DFT results

compound & space group & system & method & remark & result & expt. \\
\hline
tetragonal Nb8Au & I4/mmm & -1% biaxial strain parallel to (001) & HSE12s & - & average volume per atom 17.6 Å3/atom & - \\
zircon-type HfSiO4 & - & - & GGA-PBEsol & - & calculated band-gap energy 5.38 eV & HfSiO4 (amorphous): band gap 6.0 eV \\
MoPt & Pmma & +1.5% biaxial strain in the (001) plane & r²SCAN & - & DOS near EF (about ±0.2 eV) 0.717 states/eV per atom; mean magnitude of the group velocity on the Fermi surface 3.744 10⁵ m/s; strain-induced change in total energy 12.51 meV atom⁻¹; mean in-plane normal stress in the tension-positive convention 8.302 GPa & - \\
monoclinic LiCrS2 & C2/m & - & PBEsol+U & - & magnetic moment 0.00 Bohr magnetons per atom & - \\
rhombohedral Mg2Sn5S5Se2 & R3m & -2.4% biaxial strain parallel to (10-10) & MACE-MPA-0 (machine-learned potential) & - & average volume per atom 23.5 Å3/atom & - \\
orthorhombic Sr2Mn4Si3Ge & Amm2 & 2 GPa & r²SCAN & doubtful: the run may have ended in a false, metastable or unconverged electronic or spin state & magnetic moment 0.96 Bohr magnetons per atom & - \\
CaZn2O3 & Immm & at 5 GPa & HSE & - & calculated band-gap energy 3.05 eV & - \\
monoclinic MgTe2O5 & C2/c & - & GGA-PBEsol & - & average volume per atom 14.0 Å3/atom & MgTe2O5 (Pbcn): volume 14.44 Å³/atom (295 K, diffraction) \\